First-principles data

Calculations on Ba2Cu3AgO4 (C2/m, No. 12) (+2% uniaxial deformation along [010], cell otherwise fixed) with DD-RSH-CAM+SOC yield a computed lowest direct bandgap of 3.627 eV.
Calculations on MgIn2S4 (I-42m, No. 121) with DSH yield a computed lowest direct bandgap of 3.479 eV.
Experiment gives C (diamond, Fd-3m) a smallest direct gap of 7.3 eV (298 K). With M06-HF, we obtain for lonsdaleite (C) (P63/mmc, No. 194) (initial structure: lonsdaleite) a computed lowest direct bandgap of 11.52 eV.
As measured, GaS (3-layer polytype, R-3m) has a band gap of 2.55 eV (film, room-temperature photoluminescence). With GW (G0W0@HSE06), we obtain for GaS (R-3m, No. 166) (-1.5% uniaxial deformation along [0001], cell otherwise fixed) a computed lowest direct bandgap of 3.094 eV.
With HSE06 hybrid DFT, we obtain for LiBeSb (F-43m, No. 216) a computed lowest direct bandgap of 2.553 eV.
With HSE06 hybrid DFT, we obtain for In3P2As (C222, No. 21) a computed lowest direct bandgap of 1.011 eV.
Calculations on CaMg5Sb4 (P-3m1) with WC yield a computed lowest direct bandgap of 1.263 eV.
Calculations on Cd3ZnS3Te (Pm, No. 6) (under biaxial strain of +1% in the (010) plane) with DFT-LDA yield a computed lowest direct bandgap of 0.516 eV.
When SiC (3C, F-43m) is measured, the smallest direct gap is 6.0 eV (298 K). With DFT (PBEsol), we obtain for 8H-SiC a computed lowest direct bandgap of 2.745 eV.
With mTASK, we obtain for Pb3CdSSe3 (Imm2, No. 44) (under biaxial strain of +1% in the (001) plane) a computed lowest direct bandgap of 2.233 eV.
Calculations on Cu2CaSnSSe3 (Cm, No. 8) with vdW-DF yield a computed lowest direct bandgap of 0.652 eV.
With r²SCANh, we obtain for ordered Hf0.5Zr0.5S2 (P2/m, No. 10) (under biaxial strain of -1.6% in the (001) plane) a computed lowest direct bandgap of 1.804 eV.
As measured, unstrained InSbSe3 (Pnma) has a band gap of 0.92 eV (optical measurement). With GW (G0W0@HSE06), we obtain for InSbSe3 (Cmc21, No. 36) (under uniaxial strain of -3% in the [100] direction) a computed lowest direct bandgap of 1.699 eV.
With DFT (PBEsol), we obtain for CsLuSeTe (R3m) a computed lowest direct bandgap of 1.555 eV.
With HSEsol, we obtain for Y2OH4 (R-3m, No. 166) a computed lowest direct bandgap of 1.795 eV, a hole eff. mass (directional harmonic avg.) of 0.119 m0, a shear modulus (VRH average) of 70.58 GPa, an E_Hill of 176.0 GPa, an elastic stiffness c11 of 242.5 GPa and an elastic stiffness c12 of 91.18 GPa.
Calculations on H2GaBr5 (P1) with MGGAC yield a computed lowest direct bandgap of 4.677 eV.
Calculations on Hg2Zn3Se2Te3 (R3m) with M06-SX yield a computed lowest direct bandgap of 0.377 eV.
With r2SCAN meta-GGA, we obtain for MgHg2ZnTe4 (R3m, No. 160) a computed lowest direct bandgap of 0.506 eV.
Calculations on TeO3 (R-3c) with DD-PBE0 yield a computed lowest direct bandgap of 3.216 eV.
Calculations on RbNaTl2BrCl3 (Pm, No. 6) with RS-DDH yield a computed lowest direct bandgap of 5.427 eV.
With GW (G0W0@PBEsol), we obtain for zinc-blende BeS (F-43m, No. 216) (under biaxial strain of +1% in the (110) plane) a computed lowest direct bandgap of 6.908 eV.
In the lab, unstrained Cu2ZnSiS4 (wurtz-stannite, Pmn21) shows a smallest direct gap of 3.32 eV (300 K). With r2SCAN meta-GGA, we obtain for wurtzite-stannite Cu2ZnSiS4 (under uniaxial strain of +1.5% in the [001] direction) a computed lowest direct bandgap of 1.754 eV.
With HSE06 hybrid DFT, we obtain for YAlI4 (C2/m, No. 12) a computed lowest direct bandgap of 1.197 eV.
With AM05, we obtain for tetragonal BaO2 (I4/mmm) (-3% biaxial strain in the (110) plane) a computed lowest direct bandgap of 1.988 eV.